formula  space group  case  functional  largest single-site spin moment (m_max) [Bohr magnetons]  measured
triclinic C₁₄H₈CuN₆O₂  P1̄, No. 2  at 3 GPa  r2SCAN+D3(BJ)  0.551  -
α-FeBiO₃  -  -  r2SCAN+rVV10  3.956  ordered moment 4.11 μB (rhombohedrally distorted perovskite, single crystal, for Fe)